First-principles data

Formula & Symmetry & System & Method & Remark & Result & experimental value \\
\hline
Ni$_{3}$Nb & Pmmn & (010) biaxial strain, ε = +2.4% & DFT (r2SCAN) & - & electronic density of states near the Fermi level (within about 0.2 eV) 0.623 states/eV per atom; strain energy E$_{s}$ 16.76 meV per atom; average of the two in-plane principal stresses (tension taken as positive) 9.377 GPa & - \\
SnPbSeTe & R3m & - & DFT (r2SCAN) & - & CBM effective mass 0.13 m0 & - \\
magnesiochromite (magnesium chromite) & - & - & BLYP & not the ground state & calculated E$_{gap}$ 1.0 eV & MgCr2O4 (Fd-3m): band gap = 3.47 eV (nanostructure, UV-vis absorbance) \\
Sn2SSe3 & P-3m1 & -1.5% biaxial strain in the (0001) plane & PBE+D3(BJ) & - & relative change in the (0001) interplanar spacing 1.486 % & - \\
ZrWC2 & R-3m & - & MACE-MPA-0 (machine-learned potential) & - & mean atomic volume 12 Å³ per atom & - \\
SnSSe & P63mc & +1.5% biaxial strain in the (0001) plane, other dimensions held & GW (G₀W₀@PBE) & - & calculated E$_{gap}$ 1.2 eV & SnSSe (alloy, P-3m1): band gap = 1.59 eV (nanostructure, diffuse reflectance) \\
InSbTe$_{3}$ & Immm & at 4 GPa & DFT-PBE & - & distance from tellurium to the furthest atom in its first coordination sphere 3.227 Å; volumetric strain -7.414 % & - \\
SnSi$_{3}$O$_{8}$ & C2/m & at 9 GPa & DFT-PBEsol & - & mean atomic volume 9 Å³ per atom & - \\
Al$_{2}$InY$_{2}$N$_{5}$ & R3m & - & DFT (r2SCAN) & - & mean atomic volume 12 Å³ per atom & - \\
Hf$_{2}$PbSrO$_{6}$ & P4/mmm & - & DFT (r2SCAN) & - & mean atomic volume 14 Å³ per atom & - \\
BST 50/50 & Cm & - & DFT-PBEsol & - & calculated E$_{gap}$ 2.1 eV & Ba0.5Sr0.5TiO3 (alloy, Pm-3m): optical gap = 3.96 eV (film) \\
Al$_{3}$ScO$_{6}$ & R3 & - & hybrid DFT (HSE06) & - & calculated E$_{gap}$ 7.1 eV & - \\
NbZr$_{2}$HfN$_{4}$ & R3m & +0.75% uniaxial deformation along [0001] & DFT-PBEsol & - & mean strain normal to the load axis -0.236 % & - \\
Mo$_{3}$TiSe$_{3}$Te$_{5}$ & P3m1 & (0001) biaxial strain, ε = -1.5% & rev-vdW-DF2 & - & electronic density of states near the Fermi level (within about 0.4 eV) 0.344 states/eV per atom; strain energy E$_{s}$ 5.257 meV per atom; average of the two in-plane principal stresses (tension taken as positive) -2.270 GPa & - \\
hafnium titanate & I$\bar{4}$m2 & at 20 GPa & PBE+U & - & mean atomic volume 12 Å³ per atom & - \\
MnP-type nickel monosilicide & - & (001) biaxial strain, ε = -1.6% & DFT-PBEsol & - & electronic density of states near the Fermi level (within about 0.2 eV) 0.280 states/eV per atom; strain energy E$_{s}$ 6.089 meV per atom; average of the two in-plane principal stresses (tension taken as positive) -5.011 GPa & - \\
TiHfMg$_{4}$O$_{8}$ & C2/m & - & DFT-PBEsol & - & mean atomic volume 11 Å³ per atom & - \\
Ir3Pd & Pm-3m & - & DFT (LDA) & - & bulk elastic modulus 359 GPa & - \\
Ga$_{3}$YO$_{6}$ & R3 & at the lattice parameters of InGa$_{3}$O$_{6}$ & DFT-PBE & - & avg. NN distance r$_{NN}$ 1.970 Å; mean Y-site bond distance (CN = 6) 2.277 Å & - \\
Zn$_{4}$MnS$_{5}$ & P3m1 & P3m1-type order, 10% pairs of dissimilar atoms & DFT-PBE & - & mass per unit volume 3.846 g/cm3; avg. NN distance r$_{NN}$ 2.368 Å; cell parameter a 3.867 Å; unit cell dimension c 31.79 Å & - \\
Ge2Ga2Te5 & P-3m1 & on the lattice of Ge2Sc2Te5 & rVV10 & - & avg. NN distance r$_{NN}$ 2.902 Å; mean Ga-site bond distance (CN = 6) 3.008 Å & - \\
NbTaLu$_{2}$O$_{8}$ & Immm & +2.4% uniaxial deformation along [001] & DFT-PBEsol & - & mean atomic volume 13 Å³ per atom & - \\
MoWS$_{4}$ & P$\bar{6}$m2 & (0001) biaxial strain, ε = -3% & GFN1-xTB (tight binding) & doubtful: it relaxed to a cell whose proportions differ from the given one's by over 8% & hole eff. mass (directional harmonic avg.) 0.968 m0; strain energy E$_{s}$ 21.98 meV per atom; average of the two in-plane principal stresses (tension taken as positive) -7.153 GPa & - \\
Bi$_{3}$AlGa$_{2}$ & P6$_{3}$mc & - & DFT-PBE & - & bulk elastic modulus 37 GPa & - \\